First-principles data

According to mBEEF, ordered TaZrGe0.5Si0.5 in P4mm has a formation energy per atom of -0.2 eV atom⁻¹.
According to GGA-PBEsol, GeSi2C3 in P3m1 has a formation energy per atom of 0.0 eV atom⁻¹.
According to CAM-B3LYP, Cs3KRb2Au3I3 in Cm has a calculated minimum direct energy gap of 6.076 eV.
According to GGA-PBEsol, Ca2IrCdC in P4/mmm has a formation energy per atom of -0.3 eV atom⁻¹.
According to DFT-LDA, ordered YInSe0.5S2.5 in Cm (remark: doubtful: it includes the strain energy of another functional's geometry) has a formation energy referenced to the P3m1 phases of YInSe3 and YInS3 of 16.23 meV/atom.
At the r2SCAN meta-GGA level, BaRhIrSn2 in I-4m2 shows an electrical resistivity at 300 K of 26 micro-ohm cm.
According to r2SCAN meta-GGA, ordered In0.6Al0.4N in Imm2 has a wavenumber of the lowest-lying optical phonon at the Brillouin zone centre (negative if imaginary) of 88.93 cm-1, an average lattice thermal conductivity at room temperature of 57.57 W/mK and an average lattice thermal conductivity of the isotopically pure crystal at room temperature of 58.03 W/mK.
At the MS-B86bl level, ordered AlP0.8As0.2 in I-4m2 (-2.4% uniaxial strain along [100]) shows a calculated band gap of 1.6 eV.
According to M11, ordered CdS0.5Se0.25Te0.25 in P3m1 has a calculated band gap of 5.3 eV.
At the MACE-MPA-0 (machine-learned potential) level, Ba3In2O6 in I4/mmm (+1% uniaxial strain along [110]) shows a ΔE vs. the undeformed cell of 0.801 meV/atom and a uniaxial stress (+ tensile, − compressive) of 1.409 GPa.
According to r2SCAN+rVV10, In5GaSe3S3 in P3m1 (+2.25% biaxial strain in the (0001) plane) has a calculated minimum direct energy gap of 0.537 eV.
At the GGA-PBEsol level, CsYIn2I5Br in P1 shows an ε_∞ (isotropic average) of 4.637 and an isotropically averaged refractive index n(λ → ∞) of 2.153.
At the MS-B86bl level, LiKSTe4 in I-4 shows a hole effective mass (harmonic mean over directions) of 1.581 m₀.
At the r2SCAN meta-GGA level, Ti3TaNb2W3Al3 in Imm2 (+2% biaxial strain in the (001) plane) (remark: without LO-TO splitting) shows a highest Γ-point phonon frequency of 338 cm-1.
At the MACE-MPA-0 (machine-learned potential) level, ScAlCO in P63mc shows a formation energy per atom of -1.8 eV atom⁻¹.
At the GGA-PBEsol level, Ca3Ga2As4 in C2/c shows a formation energy per atom of -0.9 eV atom⁻¹.
At the r2SCAN meta-GGA level, BeCdZn2S4 in Cm shows a mean S-site bond distance (CN = 4) of 2.338 Å.
At the PET-OMat-S (machine-learned potential) level, RuIr7 in Fm-3m shows a polycrystalline P-wave velocity of 5.441 km/s, a v_t (polycrystal) of 3.217 km/s and a θ_D from elastic constants of 436.1 K.
At the r2SCAN meta-GGA level, Zn2SiO4 in I-42m (+0.5% uniaxial strain along [001]) shows a unit cell dimension a of 4.726 Å, a c of 7.739 Å, a crystal density of 4.282 g/cm³, an avg. NN distance r_NN of 1.730 Å, a distance from zinc to the closest atom in its first coordination shell of 1.974 Å and a longest Zn–neighbour distance in the first coordination sphere of 1.974 Å. In experiments on unstrained Zn2SiO4 (willemite, R-3), the density is 4 g/cm³ (specific gravity of mineral).
According to rVV10, Bi2S3 in C2/m (remark: doubtful: it relaxed to a cell whose proportions differ from the given one's by over 8%) has a wavenumber of the lowest-lying optical phonon at the Brillouin zone centre (negative if imaginary) of 40.30 cm-1.
At the SevenNet-0 (machine-learned potential) level, In6P4SbAs in Cm (+3% biaxial strain in the (010) plane, other dimensions held) shows a ΔE vs. the undeformed cell of 15.58 meV/atom and a mean in-plane stress σ_∥ (positive = tensile) of 2.714 GPa.
According to MN15-L, RbMg4P2As in P4/mmm (+1.2% uniaxial strain along [100]) has a calculated minimum direct energy gap of 1.739 eV.
At the GGA-PBEsol level, Ti2RuZn in P4/mmm shows a θ_D from elastic constants of 446.2 K.
At the r2SCAN meta-GGA level, NbPd in P4/mmm shows a crystal density of 10.28 g/cm³, an avg. NN distance r_NN of 2.795 Å, a unit cell dimension a of 2.795 Å, a c of 4.121 Å and a mean Pd-site bond distance (CN = 12) of 2.835 Å.
According to HSE06 hybrid DFT, Cd3ZnSe4 in P3m1 (on the lattice of Cd3ZnS4) has a calculated minimum direct energy gap of 1.973 eV.
According to HSE06 hybrid DFT, Ti2TaRe3 in P3m1 has an electronic density of states near the Fermi level (within about 0.2 eV) of 0.578 states/eV per atom.
At the r2SCAN-L level, BaAg2S2 in I4/mmm shows an atomic volume of 23 A^3/atom. In experiments on BaAg2S2 (P-3m1), the volume is 23.97 Å³/atom (diffraction).
At the r2SCAN meta-GGA level, ordered SrCd2Al0.5In0.5Si in C2 shows a distance from indium to the closest atom in its first coordination shell of 2.837 Å and a longest In–neighbour distance in the first coordination sphere of 3.180 Å.
At the r2SCAN meta-GGA level, Co2NbSi2 in I4/mmm (+1.6% biaxial strain in the (100) plane) shows an electronic density of states near the Fermi level (within about 0.2 eV) of 0.456 states/eV per atom, a ΔE vs. the undeformed cell of 7.793 meV/atom and a mean in-plane stress σ_∥ (positive = tensile) of 6.055 GPa.
According to GGA-PBEsol, Na2Li3InO4 in C2 has a m_e* of 0.42 m₀.
According to GGA-PBEsol, Zr5Li in P4/mmm has an electronic density of states near the Fermi level (within about 0.2 eV) of 1.114 states/eV per atom, a Hill shear modulus of 30.56 GPa, an aggregate Young's modulus Y (VRH) of 78.18 GPa, an elastic tensor component C11 of 127.7 GPa, an elastic tensor component C12 of 25.54 GPa and an elastic tensor component C13 of 48.77 GPa.
According to HSE06 hybrid DFT, NbVMo in P3m1 (remark: without LO-TO splitting) has a highest Γ-point phonon frequency of 231 cm-1.